Computed values

| compound | symmetry | case | expt. | method | remark | result |
|---|---|---|---|---|---|---|
| Hf3Pd | Pm-3n | - | - | DFT-PBEsol | - | isotropic Poisson ratio (VRH) 0.377; polycrystalline P-wave velocity 3.690 km/s; transverse wave speed c_T in a polycrystalline solid 1.639 km/s; θ_D from elastic constants 205.8 K |
| copper hydride | No. 225 | - | - | DFT (LDA) | doubtful | isotropic Poisson ratio (VRH) 0.398; polycrystalline P-wave velocity 5.317 km/s; transverse wave speed c_T in a polycrystalline solid 2.193 km/s; θ_D from elastic constants 390.7 K |
| lithium nitride | No. 221 | - | Li3N (alpha, hexagonal, P6/mmm): Debye temperature 670 K (single crystal, calorimetric, heat-pulse relaxation calorimetry) | DFT (LDA) | - | isotropic Poisson ratio (VRH) 0.261; polycrystalline P-wave velocity 8.856 km/s; transverse wave speed c_T in a polycrystalline solid 5.037 km/s; θ_D from elastic constants 690.9 K |
| Rh7Au | No. 225 | - | - | DFT-PBEsol | - | isotropic Poisson ratio (VRH) 0.288; polycrystalline P-wave velocity 5.789 km/s; transverse wave speed c_T in a polycrystalline solid 3.160 km/s; θ_D from elastic constants 436.1 K |
| MoCr4Al | F-43m | - | - | DFT-HSE06 | - | isotropic Poisson ratio (VRH) 0.313; polycrystalline P-wave velocity 7.384 km/s; transverse wave speed c_T in a polycrystalline solid 3.851 km/s; θ_D from elastic constants 553.9 K |
| IrMo3N | No. 221 | on the lattice of Cr3IrN | - | DFT-PBEsol | - | isotropic Poisson ratio (VRH) 0.303; polycrystalline P-wave velocity 8.916 km/s; transverse wave speed c_T in a polycrystalline solid 4.743 km/s; θ_D from elastic constants 715.6 K |
| BaSrLiRuO6 | F-43m | - | - | DFT-HSE06 | - | isotropic Poisson ratio (VRH) 0.312; polycrystalline P-wave velocity 5.181 km/s; transverse wave speed c_T in a polycrystalline solid 2.708 km/s; θ_D from elastic constants 389.8 K |
| vacancy-ordered double perovskite cesium hexabromoplatinate | - | - | - | DFT-r2SCAN | - | isotropic Poisson ratio (VRH) 0.256; polycrystalline P-wave velocity 2.039 km/s; transverse wave speed c_T in a polycrystalline solid 1.167 km/s; θ_D from elastic constants 118.1 K |
| NiV7 | No. 229 | - | - | BEEF-vdW | - | isotropic Poisson ratio (VRH) 0.382; polycrystalline P-wave velocity 6.178 km/s; transverse wave speed c_T in a polycrystalline solid 2.704 km/s; θ_D from elastic constants 386.1 K |
| SbGaO3 | Pm-3m | - | - | DFT-PBEsol | - | isotropic Poisson ratio (VRH) 0.289; polycrystalline P-wave velocity 6.664 km/s; transverse wave speed c_T in a polycrystalline solid 3.629 km/s; θ_D from elastic constants 539.2 K |
| SnIrMnTi | No. 216 | - | - | DFT-PBEsol | - | isotropic Poisson ratio (VRH) 0.299; polycrystalline P-wave velocity 5.514 km/s; transverse wave speed c_T in a polycrystalline solid 2.951 km/s; θ_D from elastic constants 401.3 K |
| IrO2 | Pa-3 | - | - | DFT-PBEsol | - | isotropic Poisson ratio (VRH) 0.297; polycrystalline P-wave velocity 6.414 km/s; transverse wave speed c_T in a polycrystalline solid 3.446 km/s; θ_D from elastic constants 539.4 K |
| MoCu3Se4 | P-43m | - | - | DFT (LDA) | - | isotropic Poisson ratio (VRH) 0.299; polycrystalline P-wave velocity 3.273 km/s; transverse wave speed c_T in a polycrystalline solid 1.751 km/s; θ_D from elastic constants 213.0 K |
| cesium hexachlorocerate(IV) | No. 225 | - | - | DFT-PBEsol | - | isotropic Poisson ratio (VRH) 0.294; polycrystalline P-wave velocity 2.180 km/s; transverse wave speed c_T in a polycrystalline solid 1.177 km/s; θ_D from elastic constants 122.3 K |
| ordered Sc0.25Al0.75N | No. 215 | - | - | DFT-r2SCAN | - | isotropic Poisson ratio (VRH) 0.299; polycrystalline P-wave velocity 9.665 km/s; transverse wave speed c_T in a polycrystalline solid 5.179 km/s; θ_D from elastic constants 765.3 K |
| Os2Sc | No. 227 | - | - | DFT-r2SCAN | - | isotropic Poisson ratio (VRH) 0.427 |
| calcium scandate | No. 227 | - | - | DFT-HSE06 | - | isotropic Poisson ratio (VRH) 0.331; polycrystalline P-wave velocity 7.963 km/s; transverse wave speed c_T in a polycrystalline solid 4.005 km/s; θ_D from elastic constants 564.7 K |
| Ir4YMg | No. 216 | - | - | DFT-PBEsol | - | isotropic Poisson ratio (VRH) 0.352; polycrystalline P-wave velocity 4.630 km/s; transverse wave speed c_T in a polycrystalline solid 2.211 km/s; θ_D from elastic constants 288.6 K |
| AgRh7 | No. 225 | - | - | HSE12s | - | isotropic Poisson ratio (VRH) 0.296; polycrystalline P-wave velocity 5.814 km/s; transverse wave speed c_T in a polycrystalline solid 3.131 km/s; θ_D from elastic constants 433.7 K |
| InRu2Nb | No. 225 | - | - | vdW-DF-cx | - | isotropic Poisson ratio (VRH) 0.301; polycrystalline P-wave velocity 5.880 km/s; transverse wave speed c_T in a polycrystalline solid 3.139 km/s; θ_D from elastic constants 415.3 K |
| GeN | No. 58 | - | - | DFT-HSE06 | - | isotropic Poisson ratio (VRH) 0.186; polycrystalline P-wave velocity 5.931 km/s; transverse wave speed c_T in a polycrystalline solid 3.684 km/s; θ_D from elastic constants 495.5 K |
| TiRuRhB | F-43m | - | - | DFT-PBEsol | - | isotropic Poisson ratio (VRH) 0.345; polycrystalline P-wave velocity 6.585 km/s; transverse wave speed c_T in a polycrystalline solid 3.202 km/s; θ_D from elastic constants 469.3 K |
| Ir4ScMg | No. 216 | - | - | DFT (LDA) | - | isotropic Poisson ratio (VRH) 0.331; polycrystalline P-wave velocity 5.072 km/s; transverse wave speed c_T in a polycrystalline solid 2.550 km/s; θ_D from elastic constants 338.6 K |
| Co2V | No. 227 | - | - | DFT-PBEsol | - | isotropic Poisson ratio (VRH) 0.288; polycrystalline P-wave velocity 7.160 km/s; transverse wave speed c_T in a polycrystalline solid 3.908 km/s; θ_D from elastic constants 583.1 K |
| ZnSn3S4 | No. 221 | - | - | DFT (LDA) | - | isotropic Poisson ratio (VRH) 0.296; polycrystalline P-wave velocity 4.562 km/s; transverse wave speed c_T in a polycrystalline solid 2.457 km/s; θ_D from elastic constants 294.9 K |
| CoMn2Cr | No. 225 | - | - | DFT-r2SCAN | doubtful | isotropic Poisson ratio (VRH) 0.408 |
| RuCoAs | No. 216 | - | - | DFT-r2SCAN | doubtful | isotropic Poisson ratio (VRH) 0.392; polycrystalline P-wave velocity 5.327 km/s |
| TiZnCd2 | P4/mmm | on the lattice of TiZnIn2 | - | HSE03 | doubtful | isotropic Poisson ratio (VRH) 0.278; polycrystalline P-wave velocity 4.095 km/s; transverse wave speed c_T in a polycrystalline solid 2.269 km/s; θ_D from elastic constants 283.5 K |
| NbPbO3 | No. 221 | - | - | DFT-PBEsol | - | isotropic Poisson ratio (VRH) 0.418 |
| PbCdAu2S3Te | No. 8 | - | - | DFT-PBEsol | - | isotropic Poisson ratio (VRH) 0.430; polycrystalline P-wave velocity 3.092 km/s; transverse wave speed c_T in a polycrystalline solid 1.080 km/s; θ_D from elastic constants 122.7 K |
| cobalt phosphoselenide | No. 198 | on the lattice of CoPS | - | DFT-r2SCAN | - | isotropic Poisson ratio (VRH) 0.225; polycrystalline P-wave velocity 7.759 km/s; transverse wave speed c_T in a polycrystalline solid 4.620 km/s; θ_D from elastic constants 645.5 K |
| CdCoRhTi | No. 216 | - | - | HISS | - | isotropic Poisson ratio (VRH) 0.299; polycrystalline P-wave velocity 5.790 km/s; transverse wave speed c_T in a polycrystalline solid 3.098 km/s; θ_D from elastic constants 425.8 K |